Calculated properties

WC-type NNb (P-6m2, #187) by MACE-MPA-0 (machine-learned potential) → arithmetic mean of the Voigt and Reuss shear moduli 177.5 GPa, aggregate Young's modulus Y (VRH) 465.0 GPa, relative total energy (I41md phase taken as zero) -95.50 meV/atom, polycrystalline Poisson's ratio ν (Hill average) 0.310, longitudinal acoustic velocity (polycrystalline average) 8.904 km s⁻¹, polycrystalline shear wave velocity 4.671 km s⁻¹; vs lab value: NNb (hexagonal epsilon, P63/mmc): Young's modulus = 510 GPa (ceramic, 300 K, ultrasonic measurements); NNb (hexagonal epsilon-NNb, P63/mmc): Poisson's ratio = 0.272 (ceramic, 300 K, ultrasonic interferometry), longitudinal speed of sound = 8.77 km/s (ceramic, 300 K, ultrasonic interferometry), transverse speed of sound = 4.91 km/s (ceramic, 300 K, ultrasonic interferometry); NNb (phase not stated): shear modulus = 156 GPa (isotropic average)
rock-salt ClLi by DFT (r2SCAN) → arithmetic mean of the Voigt and Reuss shear moduli 24.08 GPa, aggregate Young's modulus Y (VRH) 59.20 GPa, single-crystal elastic constant C11 64.60 GPa, single-crystal elastic constant C12 22.40 GPa, single-crystal elastic constant C44 26.29 GPa; vs lab value: shear modulus = 19.3 GPa, Young's modulus = 47.97 GPa (NaCl structure, polycrystal, 298 K, Voigt-Reuss-Hill average of single-crystal constants, from single-crystal elastic constants), C11 = 49.4 GPa (single crystal, 300 K), C12 = 23.1 GPa (single crystal, 295 K), C44 = 24.6 GPa (single crystal, 300 K)
monoclinic Al4As3P (Cm, #8) by SevenNet-0 (machine-learned potential) → arithmetic mean of the Voigt and Reuss shear moduli 36.59 GPa, aggregate Young's modulus Y (VRH) 94.70 GPa, polycrystalline Poisson's ratio ν (Hill average) 0.294, calculated Vickers hardness (empirical relation) 5.525 GPa, longitudinal acoustic velocity (polycrystalline average) 6.153 km s⁻¹, polycrystalline shear wave velocity 3.323 km s⁻¹
rhombohedral MgO5Zn4 (R-3m, #166) by MACE-MPA-0 (machine-learned potential) → arithmetic mean of the Voigt and Reuss shear moduli 69.74 GPa, aggregate Young's modulus Y (VRH) 184.6 GPa, single-crystal elastic constant C11 285.7 GPa, single-crystal elastic constant C12 125.6 GPa, single-crystal elastic constant C13 111.1 GPa, single-crystal elastic constant C33 299.5 GPa